Computed values

rock-salt InAs (Fm-3m), (001) surface, 8.5 Å film by PBE+D3(BJ) → density of states within about 0.2 eV of the Fermi level 0.593 states/eV per atom
epsilon-Cu3Sn (Pmmn) by DFT (LDA) → density of states within about 0.2 eV of the Fermi level 0.265 states/eV per atom
TaC (tantalum carbide), (11-20)-cut slab, approx. thickness 8 Å, V instead of the outermost Ta by DFT-PBE (remark: doubtful) → density of states within about 0.2 eV of the Fermi level 0.389 states/eV per atom
NiCuAl intermetallic, (110)-cut slab, roughly 12 angstroms thick by DFT-r2SCAN → density of states within about 0.2 eV of the Fermi level 0.423 states/eV per atom
MnNiAs (manganese nickel arsenide) (F-43m), (110) slab, 6.0 Å thick film by DFT (LDA) → density of states within about 0.2 eV of the Fermi level 0.498 states/eV per atom, spin polarisation near the Fermi level 29.09 %, largest spin moment on one atom 3.978 μB
Pt2Si3 (platinum silicide) (P6_3/mmc), (0001) slab, 6.0 Å thick film by DFT-PBEsol (remark: doubtful) → density of states within about 0.2 eV of the Fermi level 0.330 states/eV per atom
Ag2Ni3Sn2 intermetallic (Cm), (010) slab, 10.0 Å thick film by r²SCAN+rVV10 → density of states within about 0.2 eV of the Fermi level 0.609 states/eV per atom
PtPb4 (P4/nbm) by DFT-PBE → density of states within about 0.2 eV of the Fermi level 0.477 states/eV per atom
TaNbAsP (Imm2), (010) slab, 10.2 Å thick film by r²SCAN+SOC → density of states within about 0.2 eV of the Fermi level 0.482 states/eV per atom
HfTiGe2Si2 (C2), (100) slab, 6.5 Å thick film by DFT-PBE → density of states within about 0.2 eV of the Fermi level 0.562 states/eV per atom
MoGeSi (I4mm), (110) slab, 9.3 Å thick film by DFT-PBE → density of states within about 0.2 eV of the Fermi level 0.583 states/eV per atom
CsCl-type VFe, (110) slab, 6.0 Å thick film by DFT-PBEsol → density of states within about 0.2 eV of the Fermi level 0.957 states/eV per atom, spin polarisation near the Fermi level 1.59 %
ordered Zr0.5Ti0.5C (P4/mmm) by DFT-r2SCAN → density of states within about 0.2 eV of the Fermi level 0.134 states/eV per atom
BaAg2Ga intermetallic (R-3m), (11-20) slab, 6.9 Å thick film by DFT-PBEsol → density of states within about 0.2 eV of the Fermi level 0.621 states/eV per atom
FeSi-type MnSi by PW91 → density of states within about 0.2 eV of the Fermi level 0.625 states/eV per atom, spin polarisation near the Fermi level -49.39 %, largest spin moment on one atom 0.979 μB; vs experiment: ordered moment 0.4 μB (for Mn, roughly, in the limit of 0 K)
CaBe2Ge2 (calcium beryllium germanide) (P4/nmm), (100) slab, 12.1 Å thick film by DFT-PBE → density of states within about 0.2 eV of the Fermi level 0.217 states/eV per atom
Ni2Cu3 (R-3m), (10-11) surface, 4.3 Å film by DFT-r2SCAN → density of states within about 0.2 eV of the Fermi level 1.035 states/eV per atom
ordered Hf0.5Ti0.5Si (Pmc2_1), (010) slab, 15.4 Å thick film by DFT-r2SCAN → density of states within about 0.2 eV of the Fermi level 0.580 states/eV per atom
fcc Co, (001) slab, 12.1 Å thick film by DFT-PBEsol → density of states within about 0.2 eV of the Fermi level 1.159 states/eV per atom, spin polarisation near the Fermi level -74.53 %, largest spin moment on one atom 1.812 μB
Ni2B (nickel boride) (I4/mcm), (101) slab, 6.4 Å thick film by DFT-PBE → density of states within about 0.2 eV of the Fermi level 0.651 states/eV per atom
delta′-NbN (P63/mmc), (10-10) surface, 7.7 Å film by optB88-vdW → density of states within about 0.2 eV of the Fermi level 0.455 states/eV per atom
Li2AuGa intermetallic (F-43m) by DFT-r2SCAN → density of states within about 0.2 eV of the Fermi level 0.284 states/eV per atom, mean Fermi velocity 10.81 10⁵ m/s
B2 RuTi (Pm-3m), (110) slab, 4.4 Å thick film by DFT-PBEsol → density of states within about 0.2 eV of the Fermi level 0.791 states/eV per atom
Li2Mg4CoAu (R-3m), (11-20) surface, 6.8 Å film by DFT-PBEsol → density of states within about 0.2 eV of the Fermi level 0.633 states/eV per atom
rock-salt SnAs (Fm-3m), (001) slab, 8.6 Å thick film by DFT-PBEsol (remark: doubtful) → density of states within about 0.2 eV of the Fermi level 0.650 states/eV per atom
Hf3SSe3Te2 (Cm), 2D form, 1-layer-thick film by DFT (LDA) → density of states within about 0.2 eV of the Fermi level 0.163 states/eV per atom
Ag2PdSn intermetallic (Pmmn) by DFT-r2SCAN → density of states within about 0.2 eV of the Fermi level 0.347 states/eV per atom
ordered NiGe0.5Si0.5, (100)-cut slab, approx. thickness 9 Å, Pd instead of the outermost Ge by DFT-r2SCAN → density of states within about 0.2 eV of the Fermi level 0.486 states/eV per atom
IrRh5, (100) film, about 13 Å thick ({111} on the underlying cubic axes), with Pt for the outermost Rh by DFT-r2SCAN (remark: doubtful) → density of states within about 0.2 eV of the Fermi level 1.327 states/eV per atom
Hf3Ge2 (hafnium germanide) (P4/mbm) by MS2 → density of states within about 0.2 eV of the Fermi level 0.667 states/eV per atom
C49 TiSi2 (Cmcm) by DFT-PBE → density of states within about 0.2 eV of the Fermi level 0.263 states/eV per atom
MnPSe3 (C2/m), 2D form, 1-layer-thick film by DFT (LDA) → density of states within about 0.2 eV of the Fermi level 0.348 states/eV per atom, spin polarisation near the Fermi level 40.14 %, largest spin moment on one atom 4.464 μB